FeCo3 in P4/nmm by DFT (r2SCAN) → volume per atom 11 Å^3/atom
HfTaSe4 in C2/m by r2SCAN+rVV10 → volume per atom 23 Å^3/atom
SrIrPdGa2 in P4/nmm by DFT (r2SCAN) → volume per atom 19 Å^3/atom
Ag3SBr in Cmcm by DFT (r2SCAN) → volume per atom 23 Å^3/atom
BaCuScTe3 in P2_1/m by r2SCAN+rVV10 → volume per atom 30 Å^3/atom
LiCdTeI in R3m by r2SCAN+rVV10 → volume per atom 34 Å^3/atom
C28H28N2O8 in P-1 by r2SCAN+rVV10 → volume per atom 9 Å^3/atom
CsPuBS4 in P-1 by DFT (r2SCAN) → volume per atom 25 Å^3/atom
Na2TlInCl6 in R3 by r2SCAN+rVV10 → volume per atom 27 Å^3/atom
YPdAu2 in Fmmm by DFT (r2SCAN) → volume per atom 19 Å^3/atom
HfFeRhIn in F-43m by DFT (r2SCAN) → volume per atom 16 Å^3/atom
CaY2Rh2 in P4/mbm by DFT (r2SCAN) → volume per atom 23 Å^3/atom
C6H10EuN3O11P2 in C2/c by r2SCAN+rVV10 → volume per atom 10 Å^3/atom [experimental value: volume = 10.61 Å³/atom (103 K, diffraction)]
Y2Al3Si2 in C2/m by DFT (r2SCAN) → volume per atom 19 Å^3/atom [experimental value: volume = 19.11 Å³/atom (293 K, diffraction)]
Rh4PdPt8 in C2/m by DFT (r2SCAN) → volume per atom 15 Å^3/atom
K2LiEuI6 in Fm-3m by r2SCAN+rVV10 → volume per atom 42 Å^3/atom
C6H20CuN4O6 in P-1 by r2SCAN+rVV10 → volume per atom 8 Å^3/atom [experimental value: volume = 8.40 Å³/atom (167 K, diffraction)]
C6H18Br4N2Po in Cc by r2SCAN+rVV10 → volume per atom 12 Å^3/atom
Rb2Cu2NpTe4 in C2/m by r2SCAN+rVV10 → volume per atom 31 Å^3/atom
Sr2Pd6ZnB in R-3m by DFT (r2SCAN) → volume per atom 19 Å^3/atom
LuYTe3 in C2 by r2SCAN+rVV10 → volume per atom 34 Å^3/atom
Ag2NiTi2S6 in P-31m by DFT (r2SCAN) → volume per atom 18 Å^3/atom
AlRhF6 in R-3 by DFT (r2SCAN) → volume per atom 11 Å^3/atom
Ag5PdTe6 in C2/m by r2SCAN+rVV10 → volume per atom 24 Å^3/atom